First-principles data

Formula  Symmetry  Case  experiment  Method  Remark  Result
cubic spinel zinc gallium oxide  -  neutral Ga-on-Zn antisite (Ga_{Zn}), 28-atom cell  -  LDA  -  calculated maximum bandgap in the neighbourhood of the Fermi energy 2.227 eV; calculated energy separation between the highest filled and lowest empty states 0.000 eV
ordered Si0.5Ge0.5  P2_1/m  Ga substitutional on Si (Ga_{Si}) (next to 1 Ge and 3 Si), under -1.2% of biaxial strain in the (001) plane ({110} on the underlying cubic axes), 6.25% Ga  Si0.5Ge0.5 (alloy, amorphous): optical gap 1.43 eV (film, hydrogenated a-Si,Ge:H, about 50 at.% Ge, magnetron sputtered, Tauc plot)  LDA  -  calculated maximum bandgap in the neighbourhood of the Fermi energy 0.457 eV; calculated energy separation between the highest filled and lowest empty states 0.000 eV
hexagonal trisodium bismuthide  P6_3/mmc  neutral Na vacancy (V_{Na}) (11-fold site), 24-atom cell  Na3Bi (6-layer polytype, P63/mmc): band gap 0.07 eV (film, 3 layers, 4.5 K, scanning tunnelling spectroscopy)  HSE06  -  calculated maximum bandgap in the neighbourhood of the Fermi energy 0.268 eV; calculated energy separation between the highest filled and lowest empty states 0.000 eV
ordered Ga0.5Al0.5N  P3m1  -  -  HSE06@PBE  -  calculated maximum bandgap in the neighbourhood of the Fermi energy 3.860 eV; calculated energy separation between the highest filled and lowest empty states 3.860 eV
ordered Ge1.5Si1.5N4  C2  neutral Ge vacancy (V_{Ge}) (site 1 of 2), 28-atom cell  -  PBE  -  calculated maximum bandgap in the neighbourhood of the Fermi energy 1.922 eV; calculated energy separation between the highest filled and lowest empty states 0.000 eV
Mg3SeTe2  I-4m2  neutral Mg vacancy (V_{Mg}) (next to 2 Se and 2 Te), 30-atom cell  -  PBE+D4  -  calculated maximum bandgap in the neighbourhood of the Fermi energy 0.880 eV; calculated energy separation between the highest filled and lowest empty states 0.820 eV
CaMgAsBr  Pmm2  -  -  PBE  -  calculated maximum bandgap in the neighbourhood of the Fermi energy 1.011 eV; calculated energy separation between the highest filled and lowest empty states 1.011 eV
GaAlZnSe4  I-4  neutral Ga-on-Al antisite (Ga_{Al}), 35-atom cell  -  HSE06@PBE  -  calculated maximum bandgap in the neighbourhood of the Fermi energy 2.767 eV; calculated energy separation between the highest filled and lowest empty states 2.767 eV
Bi3Te2S  P-3m1  neutral S self-interstitial (S_{i}), 36-atom cell  -  HSE06  -  calculated maximum bandgap in the neighbourhood of the Fermi energy 0.239 eV; calculated energy separation between the highest filled and lowest empty states 0.239 eV
barium zirconium oxide  P6_3/mmc  N substitutional on O (N_{O}) (6-fold site), 1 in 18  undoped BaZrO3 (Pm-3m): band gap 4.93 eV (powder, diffuse reflectance)  PBEsol  -  calculated maximum bandgap in the neighbourhood of the Fermi energy 1.762 eV; calculated energy separation between the highest filled and lowest empty states 0.000 eV
cubic aluminium nitride  F-43m  C substitutional on N (C_{N}), 1 in 27  undoped AlN (zinc blende, F-43m): band gap 5.34 eV (indirect)  HSE06  -  calculated maximum bandgap in the neighbourhood of the Fermi energy 3.274 eV; calculated energy separation between the highest filled and lowest empty states 0.000 eV; total magnetic moment per cell 1 μ_B; largest on-site spin moment 0.382 μ_B
Ga3In4P6As  Cm  -  -  PBE  -  calculated maximum bandgap in the neighbourhood of the Fermi energy 0.718 eV; calculated energy separation between the highest filled and lowest empty states 0.718 eV
Ge2SiN4  I-42d  Bi substitutional on Ge (Bi_{Ge}), 1 in 8  -  B3LYP  doubtful: the k-mesh, or the interpolation on it, may be too coarse  calculated maximum bandgap in the neighbourhood of the Fermi energy 1.081 eV; calculated energy separation between the highest filled and lowest empty states 0.000 eV; total magnetic moment per cell 0.500 μ_B; largest on-site spin moment 0.086 μ_B
BAl3P2As2  P3m1  -  -  r²SCAN  -  calculated maximum bandgap in the neighbourhood of the Fermi energy 0.947 eV; calculated energy separation between the highest filled and lowest empty states 0.947 eV
YLa3O6  Cm  neutral La vacancy (V_{La}) (site 2 of 3), 30-atom cell  -  HSE06  -  calculated maximum bandgap in the neighbourhood of the Fermi energy 4.479 eV; calculated energy separation between the highest filled and lowest empty states 0.141 eV; total magnetic moment per cell 3 μ_B; largest on-site spin moment 0.735 μ_B
HfSn2S6  C2/m  Br substituting for S (next to 3 Sn), 1 in 18  -  LDA  -  calculated maximum bandgap in the neighbourhood of the Fermi energy 0.200 eV; calculated energy separation between the highest filled and lowest empty states 0.000 eV